DFT results

perovskite potassium magnesium fluoride (Pm-3m) by GW (G0W0 from LDA) => computed smallest direct gap 11.97 eV
Mg2ZnO3 (P-3m1) by GW (G0W0 from PBE) => computed smallest direct gap 5.639 eV
YTaO<sub>4</sub> (yttrium tantalate) (P-4m2), at 16 GPa by PBE0@PBE => computed smallest direct gap 5.491 eV [lab value: YTaO4 (C2/c) at ambient pressure: band gap = 5.0 eV (transmittance)]
GaAl<sub>2</sub>PAs<sub>2</sub> (P3m1) by DFT (PBE) => computed smallest direct gap 1.458 eV
HfSSe (P3m1), at 0.5 GPa by GW (G0W0 from PBE) => computed smallest direct gap 2.376 eV
β-Si3N4 (P63/m), started as P63/m by HSE06@PBE => computed smallest direct gap 5.952 eV [lab value: Si3N4 (Fd-3m): band gap = 4.85 eV (powder, soft X-ray emission and absorption)]
MoSSe (P-6m2), -2.25% biaxial strain in the (0001) plane, other dimensions held by hybrid DFT (HSE06) => computed smallest direct gap 1.740 eV
HfSi<sub>2</sub>N<sub>4</sub> (R3m), -3% biaxial strain in the (11-20) plane by DFT (PBEsol) => computed smallest direct gap 2.133 eV
ordered Mg<sub>0.5</sub>Zn<sub>0.5</sub>O (P3m1), +0.5% biaxial strain in the (0001) plane by GW (G0W0 from PBE) => computed smallest direct gap 3.083 eV [lab value: Mg0.5Zn0.5O (alloy, P63mc): band gap = 4.5 eV (film)]
TaVO5 (Pm) by PW91 => computed smallest direct gap 1.375 eV
beta-GaAlO3 (C2/m), +1.2% biaxial strain in the (010) plane by DFT (PBE) => computed smallest direct gap 3.192 eV [lab value: GaAlO3 (alloy, R-3c): band gap = 6.45 eV (film, XPS energy-loss onset)]
HfSiC2 (P3m1) by DFT (PBE) => computed smallest direct gap 1.137 eV
BaS (barium sulfide) (P6<sub>3</sub>/mmc), started as NiAs type by DFT (PBEsol) => computed smallest direct gap 2.205 eV [lab value: BaS (NaCl structure, Fm-3m): smallest direct gap = 3.94 eV (2 K, at X)]
Zn5S2Se3 (I-4m2) by hybrid DFT (HSE06) => computed smallest direct gap 2.580 eV [lab value: ZnS0.4Se0.6 (alloy, F-43m): band gap = 2.83 eV (film, optical transmittance)]
Ba<sub>2</sub>SnTiO<sub>6</sub> (P4mm) by HSE03 => computed smallest direct gap 4.352 eV
HfTiO4 (P2/c) by WC => computed smallest direct gap 3.120 eV
rhombohedral Ba<sub>2</sub>BiTaO<sub>6</sub> by HSE06@PBE => computed smallest direct gap 3.709 eV [lab value: Ba2BiTaO6 (R-3): band gap = 3.2 eV (film, 40 nm, optical absorption)]
TaNbO<sub>5</sub> (C2/m), -1.2% uniaxial strain along [010] by HSE06@PBE => computed smallest direct gap 4.138 eV
ordered In<sub>1.5</sub>Ga<sub>0.5</sub>O<sub>3</sub> (R3), -2% biaxial strain in the (0001) plane by DFT (PBE) => computed smallest direct gap 1.539 eV
ordered In<sub>0.5</sub>Al<sub>0.5</sub>As (Pmn2<sub>1</sub>), on the lattice of GaAlAs2 by HSE06@PBE => computed smallest direct gap 1.673 eV
BN (boron nitride), atomically thin sheet by RPBE => computed smallest direct gap 4.541 eV
wurtzite CdSe (P63mc) by DFT (PBE) => computed smallest direct gap 0.550 eV [lab value: band gap = 1.74 eV (hexagonal)]
Al<sub>2</sub>CO (aluminum monoxycarbide) (P-6m2) by PBE0@PBE => computed smallest direct gap 3.628 eV
SnGeSiN<sub>4</sub> (Pm), +1% uniaxial strain along [100] by HSE06@PBE => computed smallest direct gap 2.994 eV